- demicheleite-(Cl) (BiSCl), biaxial ε∥ = +1.5%, (001) plane: PBE0@PBE calculated lowest direct bandgap 3.132 eV; vs experiment: unstrained BiSCl (Pnma): band gap 1.9 eV (powder)
- cubic FeVSb, cell parameters taken from NbFeSb: MS2 (remark: doubtful: the cells may be in different spin or electronic states, so their differences needn't come from the stated change) calculated lowest direct bandgap 0.503 eV
- ordered Mg₀.₅Hg₀.₅F₂ [Cmmm], biaxial ε∥ = +1.6%, (100) plane: LDA calculated lowest direct bandgap 2.412 eV
- MgBa₂Cl₄I₂ [I4/mmm], at 2 GPa: LDA calculated lowest direct bandgap 3.421 eV
- ordered Sn₀.₅Ge₀.₅N [Ima2], +3% biaxial strain in (010), no Poisson relaxation: PBEsol calculated lowest direct bandgap 1.614 eV
- orthorhombic TaLaO₄: LDA calculated lowest direct bandgap 3.502 eV
- wurtzite Si₀.₅Ge₀.₅ [P6₃mc]: GFN1-xTB (tight binding) calculated lowest direct bandgap 1.050 eV
- MoW₃Se₄Te₄ [Pm], ε = +2.4% along [100], all other strain components zero: HSE06@PBE calculated lowest direct bandgap 1.385 eV
- BC2N [Pmm2], -2.25% biaxial strain in the (100) plane: LDA calculated lowest direct bandgap 1.901 eV
- Cd₂PI [R3m], -1.5% biaxial strain in (0001), no Poisson relaxation: r2SCAN+rVV10 calculated lowest direct bandgap 0.389 eV
- SnO₂ (tin oxide) [Fd3̄m]: GW (G0W0@LDA) calculated lowest direct bandgap 4.261 eV; vs experiment: SnO2 (rutile, P42/mnm): band gap 3.5 eV
- Na4Mg2SeS3 [Fmm2], +1.5% uniaxial strain along [010]: LDA calculated lowest direct bandgap 2.372 eV
- Mg₆SnO₇ (magnesium tin oxide) [R3̄m]: r2SCAN+rVV10 calculated lowest direct bandgap 0.998 eV
- ordered Ga₀.₅Al₀.₅As [P3m1]: HSE06@PBE calculated lowest direct bandgap 1.750 eV
- PbSiBr₆ [C2]: B3PW91 calculated lowest direct bandgap 3.524 eV
- InGa2Al3P6 [Pm]: GLLB-SC calculated lowest direct bandgap 2.609 eV
- Zn₂Li₂PAs [R3m]: AM05 calculated lowest direct bandgap 1.153 eV
- SnCdSi₂O₇ [C2], biaxial ε∥ = +0.75%, (001) plane: PBEsol calculated lowest direct bandgap 2.508 eV
- ZrSiO₄ [P4/nbm], strained +1.5% in shear between [100] and [001]: rSCAN calculated lowest direct bandgap 3.932 eV
- fluorite HfO₂: WC calculated lowest direct bandgap 3.647 eV; vs experiment: HfO2 (phase not stated): smallest direct gap 5.9 eV
- ordered AlAs₀.₈Sb₀.₂ [I4̄m2], biaxial ε∥ = +1%, (001) plane: HSEsol calculated lowest direct bandgap 1.859 eV
- In₄Te₂SeS [P3m1], biaxial ε∥ = -0.5%, (0001) plane: HSE06 calculated lowest direct bandgap 0.640 eV
- rock-salt NaCl [Fm-3m], -1% uniaxial strain along [001]: HSE06@PBE calculated lowest direct bandgap 6.518 eV; vs experiment: unstrained NaCl (Fm-3m): band gap 8.5 eV
- CaPdF₆ (calcium palladium fluoride) [R3̄], biaxial ε∥ = -2%, (0001) plane: HSE06@PBE calculated lowest direct bandgap 4.512 eV